First-principles data

Within HSE06, Na2PdPtH6 (Fm-3m) is found to have a volume of 9.5 Å³ per atom.

Rb2Gd4Cu4S9 (C2/m) was studied in r2SCAN, where its calculated least direct gap equals 1.18 eV. As measured, Rb2Gd4Cu4S9 (C2/m) has an optical gap of 1.94 eV (at an unstated temperature, by diffuse reflectance).

Within r2SCAN, Tl2PdSe2 (Immm) is found to have a net moment of 0.00 μB per atom.

NiTi3N4 (Pm-3m) was studied in r2SCAN, where its largest atomic moment equals 1.30 μB, its magnetisation equals 0.00 T, its size of the spin polarisation at Fermi level equals 0.0 % and its lead of parallel spins over the best other order equals -381 meV per magnetic atom.